First-principles data

Mg3BN3 (space group P4/mmm) was studied in PET-OMat-S (machine-learned potential), where its incompressibility equals 111 GPa.
Ca2BrF3 (space group Pn-3m) was studied in DFT (r2SCAN) (remark: doubtful), where its directional harmonic mean hole mass ⟨1/m_h*⟩⁻¹ equals 1.134 m₀.
Hf2TaIrO8 (space group Cmm2) was studied in DFT (LDA) (remark: doubtful: it includes the strain energy of another functional's geometry), where its E_form equals -3.03 eV/atom.
Experimentally, HfO2 (P21/c) has a smallest direct gap of 5.61 eV (monoclinic, powder, 300 K, diffuse reflectance). Within rSCAN, monoclinic HfO2 (space group P21/c) is found to have a calculated direct band gap of 4.611 eV.
Within optB88-vdW, MnRh2Al3 (space group P4/mmm) (-1.5% (001) biaxial strain) is found to have a calculated energy gap of 0.00 eV.
YHfCu2 (space group P4/mmm) was studied in SevenNet-0 (machine-learned potential) (remark: without LO-TO splitting), where its highest optical phonon frequency at Γ equals 147 cm⁻¹.
Within PET-OMAD-S (machine-learned potential), TiMoPt2Al4 (space group Pmmm) is found to have a mean atomic volume of 14.7 Å³ per atom.
Within DFT-PBEsol, CsAg2Cl3 (space group Immm) is found to have a mean atomic volume of 27.0 Å³ per atom.
Hf2Sn (space group P63/mmc) was studied in DFT-PBEsol (remark: without LO-TO splitting), where its highest optical phonon frequency at Γ equals 185 cm⁻¹.
Within DD-PBE0, Al2SSe2 (space group Imm2) (lattice parameters set to Ga2SSe2 values) is found to have a calculated energy gap of 3.63 eV.
ordered LaY2Sn0.5Si0.5C (space group I4/mmm) was studied in DFT-PBEsol, where its E_form equals -0.51 eV/atom.
Within DFT (r2SCAN), SrMgO2 (space group P3121) is found to have a mean atomic volume of 15.3 Å³ per atom.
Within DFT-PBEsol, Hf2TiS2Se4 (space group P3m1) is found to have a density of electronic states g(E) within roughly 0.2 eV on either side of the Fermi level of 0.138 states/eV per atom.
Within DFT (r2SCAN), ordered W0.5Mo0.5S0.5Se1.5 (space group Pmn2_1) is found to have a calculated direct band gap of 1.369 eV.
Within DFT (r2SCAN), ordered Al2Ge0.5Sn0.5O5 (space group Amm2) (remark: without LO-TO splitting) is found to have a highest optical phonon frequency at Γ of 901 cm⁻¹.
Within r2SCAN-L, Na2TeCl4I2 (space group I4/m) (remark: doubtful) is found to have a CBM effective mass of 0.19 m₀.